DFT results

PBEsol predicts that TiNbGe2Si2 in C2 has a volume of 14.9 Å^3/atom. PBEsol predicts that ordered MgS0.8Te0.2 in No. 160 has a volume of 24.4 Å^3/atom. GFN1-xTB (tight binding) predicts that ordered W0.5Mo0.5S2 in No. 187 (uniaxially strained by +2% along [11-20]) (remark: doubtful: it relaxed to a cell whose proportions differ from the given one's by over 8%) has a volume of 17.5 Å^3/atom. PBE predicts that ordered Hg0.5Zn0.5S in No. 186 (uniaxially strained by +2.25% along [1-100]) has a volume of 23.6 Å^3/atom. PET-MAD-S 1.6+D3(BJ) (machine-learned potential) predicts that BiTeF in No. 186 has a volume of 27.1 Å^3/atom. PBEsol predicts that MgGeN2 in No. 156 (+0.8% isotropic strain within the (0001) plane) has a volume of 12.1 Å^3/atom. Measurements on unstrained CaF2 (Fm-3m) find a volume of 13.58 Å³/atom (diffraction). r²SCAN predicts that fluorite CaF2 (uniaxially strained by +0.75% along [110]) has a volume of 13.5 Å^3/atom. MACE-MPA-0+D3(BJ) (machine-learned potential) gives Al2YLaO6 in No. 155 a volume of 10.6 Å^3/atom.